First-principles data

According to HSE06 hybrid DFT, CoPSe (P21/c) (at 3 GPa) has a cell parameter a of 5.711 angstrom, a b lattice parameter of 5.513 angstrom, a lattice parameter c of 5.666 angstrom, a theoretical density of 6.503 g cm⁻³, a mean NN distance of 2.233 angstrom and a shortest P–X distance (X in the first shell) of 2.202 angstrom. Experimentally, CoPSe (pyrite-type derivative, Pa-3) has a density of 6.29 g/cm³ (298 K, high-pressure modification, X-ray density). According to PET-OMat-S (machine-learned potential), V2W4C3N3 (P3m1) has an elastic constant C44 of 171.8 GPa, a VRH Poisson's ratio of 0.250, a polycrystalline longitudinal elastic wave velocity vl of 7.030 km s⁻¹, a polycrystalline transverse sound velocity of 4.057 km s⁻¹ and a Debye temperature from elastic constants of 621.9 K. According to AM05, ordered TaSi0.5Ge0.5 (Pmc21) has a D(E) averaged from about 0.2 eV below to about 0.2 eV above EF of 0.717 states/eV per atom. According to optB88-vdW, Ni5GeAs (P4/mmm) has a D(E) averaged from about 0.2 eV below to about 0.2 eV above EF of 0.602 states/eV per atom. At the r2SCAN meta-GGA level, BaO6Br2 (C2/c) shows a cell parameter a of 12.35 angstrom, a b lattice parameter of 7.993 angstrom, a lattice parameter c of 8.580 angstrom, a theoretical density of 3.993 g cm⁻³, a mean NN distance of 1.787 angstrom and a β angle of the conventional unit cell of 129.5 °. As measured, it has a = 13.315, b = 7.902, c = 8.58 Å (single crystal, single-crystal X-ray diffraction, on the paper's own axes). According to rVV10, C3H20Cl2N2O5Pt (P-1) (at 2 GPa) (remark: doubtful: the cell isn't fully relaxed) has a softest optical mode frequency at q = 0 (negative if unstable) of -127.8 cm-1. At the DFT-LDA level, NaAuH2S2 (Pm) (remark: doubtful: it includes the strain energy of another functional's geometry) shows an E_f of -0.39 eV/atom. At the GGA-PBEsol level, Cr2Fe (Fmmm) shows an E_f of 0.05 eV/atom. At the PBEsol+SOC level, UIr2Ge2 (I4/mmm) (+1% biaxial strain in the (001) plane) (remark: not the ground state; doubtful) shows a D(E) averaged from about 0.2 eV below to about 0.2 eV above EF of 1.383 states/eV per atom, a maximum atom-resolved spin moment of 1.443 Bohr magnetons and a maximum absolute site-resolved orbital moment m_orb of 2.468 Bohr magnetons. At the PBEsol+SOC level, BeMnS2 (I-42d) shows a net magnetic moment μ of 0.00 Bohr magnetons per atom. At the GGA-PBEsol level, ordered ScHf0.5Ti0.5RuCo (P4mm) (+2.25% shear strain between [001] and [110]) shows a net magnetic moment μ of 0.00 Bohr magnetons per atom. According to rVV10, C2HCl5 (Pnma) (+0.8% uniaxial strain along [001]) has a hole effective mass mh* harmonically averaged over directions of 3.149 mₑ, a strain energy of 0.036 meV atom⁻¹ and a uniaxial stress (tension positive) of 0.055 GPa. According to MACE-MPA-0 (machine-learned potential), Sr2Sc2O5 (C2/m) (remark: without LO-TO splitting) has a top zone-centre optical mode of 573 cm-1. According to rVV10, C4N5Se3 (P-1) has a mean atomic volume of 14.6 A^3/atom. At the r2SCAN meta-GGA level, CrRh2Pb (I4/mmm) (+1% biaxial strain in the (001) plane) shows a theoretical band gap of 0.00 eV. According to r2SCAN meta-GGA, ScMn3Au12 (P4/mmm) (remark: not the ground state) has a D(E) averaged from about 0.4 eV below to about 0.4 eV above EF of 0.447 states/eV per atom, a spin polarisation near the Fermi level of -25.76 % and a maximum atom-resolved spin moment of 4.313 Bohr magnetons.